* NiIrCo (P3m1, #156), strained +1.5% in shear between [0001] and [112̄0]: PBE (remark: doubtful) magnetic moment 0.0 μ_B/atom
* AlGaN₂ (P6̄m2, #187): GW (G0W0@PBE) calculated energy gap 2.8 eV
* Co₂ZrSi₂ (I4/mmm, #139), +1.5% [001] uniaxial strain: PBEsol average transverse strain -0.401 %
* Mg₅Zn₃Se₆Te₂ (P1, #1), P1 site ordering, fraction of unlike pairs = 58%: PET-MAD-S 1.6+D3(BJ) (machine-learned potential) heat of formation -1.1 eV atom⁻¹
* Co₆PtNi (P4/mmm, #123): PBE+rVV10L V/N 11 Å^3/atom
* Pd8In3Bi (P-6m2): LAK V/N 19 Å^3/atom
* AgCuCl₂ (P3m1, #156): PBEsol lowest zone-centre optic mode frequency (negative when imaginary) 21.97 cm-1
* As₂Se₃ (C2/m, #12), +1% [001] uniaxial strain: LDA (remark: doubtful: the k-points may have missed a band edge, or a crossing of bands) directional harmonic mean hole mass ⟨1/mh*⟩⁻¹ 0.203 m0
* MgZnO₂ (P4/mmm, #123): PBE lattice parameter a 3.040 Å, length of lattice vector c 4.290 Å, theoretical density 5.096 g/cc, nearest-neighbor distance averaged over all atoms 2.145 Å, shortest bond length from Mg to its first coordination sphere 2.145 Å, longest center-to-vertex distance in the Mg coordination polyhedron 2.150 Å
* LiTaRu₂ (Fm3̄m, #225): MACE-MPA-0 (machine-learned potential) V/N 14 Å^3/atom
* Mg₂PBr (R3m, #160), keeping the Mg₂AsBr lattice: PBE+D3(BJ) polycrystalline shear modulus in the Voigt-Reuss-Hill approximation 11.84 GPa, Hill-averaged Young's modulus 30.57 GPa, C11 57.70 GPa, C12 26.73 GPa, C13 10.60 GPa
* chalcopyrite CuBS₂: PBEsol V/N 14 Å^3/atom
* Ni3Cu3Sn2 (R-3m): r²SCAN D(E) averaged from about 0.2 eV below to about 0.2 eV above EF 0.431 states/eV per atom
* TiV2NbO8 (C2/m): SCAN calculated energy gap 0.0 eV
* Sb₂SeTe₂ (R3m, #160), -1% [112̄0] uniaxial strain: PET-OMat-S+D3(BJ) (machine-learned potential) V/N 30 Å^3/atom [observed: unstrained Sb2SeTe2 (R-3m): volume 30.32 Å³/atom (302 K, diffraction)]
* L12 NiPt₃, biaxially strained by -2.4% in the (110) plane: MEAM (force field) V/N 14 Å^3/atom
* ZrGeSi₄O₁₂ (C2, #5): PBEsol theoretical density 3.047 g/cc, nearest-neighbor distance averaged over all atoms 1.651 Å, lattice parameter a 9.195 Å, cell length b 4.906 Å, length of lattice vector c 11.31 Å, lattice parameter β (conventional cell) 90.45 °
* HfTiS₄, atomically thin sheet: PBE conduction band minimum below the vacuum level 5.6 eV
* Sc₂Ge₂Te₅ (P3̄m1, #164), +3% strain along [11̄00], no Poisson relaxation: PBEsol0 (remark: doubtful: it includes the strain energy of another functional's geometry) strain energy Es 12.10 meV atom⁻¹
* AlB2-type HfB2 (P6/mmm), +1.6% uniaxial strain along [0001]: optB88-vdW lowest zone-centre optic mode frequency (negative when imaginary) 419.2 cm-1
* Na₂Li₄V₂O₇ (C2, #5): PBE+U lattice parameter a 10.33 Å, cell length b 5.938 Å, length of lattice vector c 5.241 Å, lattice parameter β (conventional cell) 111.0 °
* ScInN₂ (R3̄m, #166), biaxially strained by +2% in the (0001) plane: GW (G0W0@PBE) calculated energy gap 2.7 eV
* Sr2RuTiO6 (P4/mmm), +1.6% biaxial strain in the (001) plane: LDA D(E) averaged from about 0.2 eV below to about 0.2 eV above EF 0.434 states/eV per atom
* Li4CoTeO6 (C2): r²SCAN largest atomic spin magnetic moment 2.660 Bohr magnetons
* Zn3GeO4 (R3m): vdW-DF-cx (remark: doubtful: the gap is so narrow that the bands may be inverted) me* 0.16 m0
* W₂MoO₉ (Cmmm, #65), +0.8% [001] uniaxial strain: PBE V/N 15 Å^3/atom
* β-Sn (I41/amd), +2% biaxial strain in the (001) plane: PBEsol calculated energy gap 0.0 eV [observed: unstrained Sn (I41/amd): band gap 0 eV (a metal, no gap)]
* Li₂CdSnS₄ (Pmn2₁, #31), biaxially strained by -1.5% in the (010) plane: PBEsol calculated energy gap 2.0 eV [observed: unstrained Li2CdSnS4 (Pmn21): band gap 3.26 eV (powder, diffuse reflectance)]
* Ti₃SiGe₄ (P4̄3m, #215), keeping the Sn₃SiGe₄ lattice: PET-OMat-S (machine-learned potential) bulk elastic modulus 36 GPa
* rhombohedral MoS₂, biaxially strained by -2% in the (0001) plane: non-SCC DFTB+LJ (tight binding) calculated energy gap 2.4 eV
* SiC (P6̄m2, #187): SevenNet-0 (machine-learned potential) total energy with respect to the P3m1 structure 1166 meV atom⁻¹
* CdHg₃S₄ (P3m1, #156): PET-OMat-S (machine-learned potential) heat of formation -0.3 eV atom⁻¹